* trigonal BaSm2Se3 [P-3m1]: DFT-PBEsol net magnetic moment 1.97 μB per atom
* monoclinic La3Cu2Zn4 [C2/m]: HSE12 calculated band gap 0.00 eV
* MnPd3Ni12 [P4/mmm]: DFT (r2SCAN) lattice constant a 3.590 Å, lattice constant c 14.42 Å, density 9.639 g/cm³, mean distance to the nearest neighbour 2.527 Å
* cubic MgTiNi4 [F-43m]: DFT (r2SCAN) Poisson's ratio (Hill average) 0.295, longitudinal speed of sound in a polycrystal 6.404 km/s, transverse speed of sound in a polycrystal 3.454 km/s, elastic Debye temperature 496.4 K
* hcp ruthenium [P6_3/mmc], +0.8% biaxial strain in the (0001) plane: CHGNet 0.3.0 (machine-learned potential) volume 14.1 Å³ per atom [expt.: unstrained Ru (P63/mmc): volume = 13.55 Å³/atom (diffraction)]
* tetragonal VMnGa [I4mm]: MACE-MPA-0 (machine-learned potential) formation energy -0.25 eV per atom
* cubic W2MoNi [Fm-3m]: PET-OMat-S (machine-learned potential) volume 14.9 Å³ per atom
* monoclinic ordered Sn0.5Ge0.5O [Pc], +1% biaxial strain in the (010) plane: rev-vdW-DF2 median energy of the optical transitions 4.655 eV, energy relative to the unstrained cell 0.320 meV/atom, mean in-plane stress, positive in tension 0.468 GPa
* hexagonal MgSnSeTe [P6_3mc], on the lattice of CdSnSeTe: rev-vdW-DF2 mean electron effective mass 0.36 electron masses
* beta1-Cu3Al [Fm-3m]: SCAN+rVV10 volume 11.8 Å³ per atom
* monoclinic InSbS2 [C2/m]: SOGGA (remark: doubtful: the gap is so narrow that the bands may be crossed or inverted) calculated band gap 0.07 eV
* orthorhombic NiPdIn2 [Pmm2]: DFT-PBEsol density of states within about 0.4 eV of the Fermi level 0.416 states/eV per atom, energy relative to the Pmmm order 2.148 meV/atom
* trigonal B4P2BiSb [P3m1]: HLE17 onset of strong absorption (10 per μm) 2.771 eV, reflectance at 589 nm 30.65 %, refractive index at 589 nm 3.473, extinction coefficient at 589 nm 0.155, refractive index at 193 nm 1.884, extinction coefficient at 193 nm 3.256
* triclinic manganese hexafluorotitanate [P-1]: DFT-PBEsol (remark: doubtful) lattice constant a 5.425 Å, lattice constant b 5.426 Å
* tetragonal CoNi2Ga [P4/mmm]: SevenNet-l3i5 (machine-learned potential) (remark: without LO-TO splitting) highest zone-center phonon frequency 276 cm⁻¹
* akimotoite (magnesium metasilicate) [R-3]: DFT (r2SCAN) onset of strong absorption (10 per μm) 7.899 eV, reflectance at 589 nm 6.882 %, refractive index at 589 nm 1.711, extinction coefficient at 589 nm 0.000, refractive index at 193 nm 1.880, extinction coefficient at 193 nm 0.000 [expt.: MgSiO3 (phase not stated): refractive index = 1.65 (at 589 nm)]
* rhombohedral LiAuCl2 [R-3m]: mBEEF mean electron effective mass 0.66 electron masses
* orthorhombic Cs3H2F [Cmcm]: hybrid DFT (HSE06) calculated smallest direct gap 3.673 eV, median energy of the optical transitions 11.27 eV
* CaGa4O7 [C2/c], +1.5% uniaxial strain along [010]: DFT (r2SCAN) longest distance from Ga to its first shell of neighbours 1.888 Å, mean transverse strain -0.510 %
* rhombohedral ordered K2.5Li0.5Sb0.5As0.5 [R3m]: DFT (r2SCAN) volume 35.1 Å³ per atom
* ζ-MnZn13: HSEsol net magnetic moment 0.20 μB per atom
* cubic Rb3CoH6 [Fm-3m]: DFT (LDA) mean electron effective mass 0.67 electron masses
* tetragonal CsCdCl2Br [P4/mmm]: DFT (r2SCAN) formation energy -1.70 eV per atom
* SmFe2C2 [I4/mmm]: optPBE-vdW density of states within about 0.2 eV of the Fermi level 1.627 states/eV per atom, spin polarisation near the Fermi level 62.46 %, largest spin moment on one atom 5.414 μB
* hexagonal TaMnPd6 [P-6m2]: DFT-PBEsol formation energy -0.37 eV per atom
* orthorhombic ordered Mg0.4Zn0.6S0.4Se0.6 [Imm2], -1% biaxial strain in the (010) plane: DFT (r2SCAN) hole mass (harmonic mean over directions) 0.556 m_e, energy relative to the unstrained cell 1.630 meV/atom, mean in-plane stress, positive in tension -1.155 GPa
* HfZrSnS3Se3 [Cm]: rev-vdW-DF2 volume 24.2 Å³ per atom
* tetragonal Al4Ni3Ag [P-4m2], +1.6% uniaxial strain along [001], other dimensions held: EAM (force field) energy relative to the unstrained cell 1.613 meV/atom, uniaxial stress, positive in tension 2.175 GPa
* monoclinic HfSn3S4Te4 [C2]: MACE-MPA-0 (machine-learned potential) bulk modulus 26 GPa
* monoclinic PdB2F8 [C2/m]: vdW-DF3-opt1 (remark: doubtful: a missing or small moment may come from starting with too little spin, or none) calculated smallest direct gap 0.238 eV
* Fe2TeSeS2 [Pm], at 12 GPa: hybrid DFT (HSE06) (remark: doubtful) calculated smallest direct gap 0.703 eV
* rhombohedral chromium silicon telluride [R-3]: PBE0 calculated band gap 1.51 eV [expt.: band gap = 0.4 eV (layered rhombohedral R-3, single crystal, 300 K, UV-visible absorption)]